DFT results

crystal	space group	case	functional	remark	calculated electronic band gap [eV]	measured
monoclinic MnFe2	No. 12	uniaxially strained by -1.5% along [100]	vdW-DF-cx	doubtful	0.00	-
tetragonal ZrO2	-	+1% strain along the [110] axis, no transverse cell relaxation	PBE0@PBE	-	6.69	unstrained ZrO2 (tetragonal, P42/nmc): band gap = 5.8 eV
hexagonal MgAu2Al	No. 194	uniaxially strained by -3% along [0001]	r2SCAN	-	0.00	-
orthorhombic CuTaS3	No. 62	(001)-plane biaxial strain: +1.5%	LDA	-	0.47	unstrained CuTaS3 (Pnma): band gap = 1.24 eV (photoluminescence)
wurtzite GaAs	No. 186	(10-10)-plane biaxial strain: -1%	HSE06@PBE	-	1.28	unstrained GaAs (sphalerite, F-43m): band gap = 1.43 eV (at Γ)
tetragonal SrCaTi2O6	No. 123	-	HSE06	-	3.36	-
cubic IrAl	No. 221	fixed FeAl cell	HSEsol	-	0.00	-
trigonal HfSSe	No. 156	-	HSE06	-	1.40	-